| compound | space group | method | B0 [GPa] | experiment |
|---|---|---|---|---|
| rhombohedral Sr3NaSbO6 | R-3c | r2SCAN | 99 | - |
| MnGa3Al4O12 | P-1 | r2SCAN+U | 236 | - |
| Re2GaAlSi2 | Pmma | r2SCAN | 223 | - |
| YbSc2ZrS6 | C2/m | r2SCAN+rVV10 | 54 | - |
| tetragonal manganese germanide Mn3Ge | P4_2/n | r2SCAN | 74 | Mn3Ge (hexagonal kagome, antiferromagnetic, P63/mmc): bulk modulus 65.9 GPa (single crystal, 300 K, resonant ultrasound spectroscopy) |
| hexagonal terbium iridium boride TbIr3B2 | P6/mmm | r2SCAN | 265 | - |
| tetragonal Nb4Pt4In3Ga intermetallic | I-42m | r2SCAN+rVV10 | 173 | - |
| tetragonal zirconium titanium silicide Zr2Ti3Si4 | P4_12_12 | r2SCAN | 153 | - |
| monoclinic zirconium tantalum nitride Zr5TaN6 | C2/m | r2SCAN | 277 | - |
| orthorhombic lutetium scandium aluminum oxide Lu5ScAl6O18 | Pmc2_1 | r2SCAN | 223 | - |
| Ga2Al2Ge4TeSe3 | P2/m | r2SCAN+rVV10 | 35 | - |
| trigonal Hg9O2F14 | P-3 | r2SCAN+rVV10 | 89 | - |
| monoclinic TaSeS2 | P2_1/m | r2SCAN+D4 | 54 | - |
| orthorhombic In3Se2S | Pnnm | r2SCAN+rVV10 | 33 | - |
| CsRhO2 | P63/mmc | r2SCAN | 123 | - |
| BaYGaTaN3 | P21/m | r2SCAN | 91 | - |
| cubic In3AsTe3 | I-43m | r2SCAN+rVV10 | 34 | - |
| orthorhombic Be13C5N2 | Pnnm | r2SCAN | 205 | - |
| trigonal CoNiZn intermetallic | P-3m1 | r2SCAN | 164 | - |
| LiCaYMg3N4 | Pc | r2SCAN | 117 | - |
| tetragonal La4Os intermetallic | I4_1/amd | LDA | 37 | - |
| monoclinic GeMo2O5 | C2/c | r2SCAN+U | 178 | - |
| Rb4Ag13 | R-3m | r2SCAN+rVV10 | 32 | - |
| tetragonal Ti4Hf8ScMg3N16 | I4/mmm | r2SCAN | 254 | - |